Simulation summary

We ran MS-B86bl on the (11$\bar{2}$0) Au1 In1 Pd1 surface (space group No. 166) (d$_{slab}$ = 6.6 Å) and found that its calculated band gap is 0.00 eV.
We ran r2SCAN on the (010) Mo6 Nb2 Ti1 surface (space group No. 2) (d$_{slab}$ = 13.3 Å) and found that its calculated band gap is 0.00 eV.
When the (100) Ir1 Ru3 surface (space group No. 44) (d$_{slab}$ = 5.4 Å) is calculated with r2SCAN, the calculated band gap is 0.00 eV.
We ran MS1 on CaMg3Nb2N6 (space group P1) and found that its calculated band gap is 1.78 eV.
We ran HSE06 on copper disulfide (CuS$_{2}$) (space group No. 166) and found that its calculated band gap is 0.00 eV. Experimentally, CuS2 (Pa-3) has a band gap of 0 eV (a metal, no gap).
When CdSe (space group C2) is calculated with HSE06 (remark: doubtful), the calculated band gap is 0.84 eV. In the lab, CdSe (hexagonal (α)) shows a band gap of 1.7 eV (direct).
When Ge2 Ni2 Sc1 (space group No. 139) is calculated with PBEsol, the calculated band gap is 0.00 eV.
We ran r2SCAN on the (001) As2 Ca1 surface (space group No. 62) (d$_{slab}$ = 20.7 Å) and found that its calculated band gap is 0.00 eV.
When the (10-10) surface of Hf6GaBi2 (space group P-62m) (13.1 Å film) is calculated with HSE12s, the calculated band gap is 0.00 eV.
We ran r2SCAN on TiMoN (space group I41md) and found that its calculated band gap is 0.00 eV.
When C2 O6 Rb1 Sm1 (space group No. 15) is calculated with HSE06 (remark: doubtful), the calculated band gap is 3.79 eV.
We ran GW (G₀W₀@r2SCAN) on Cs3 F1 O4 S1 (space group No. 215) and found that its calculated band gap is 7.18 eV.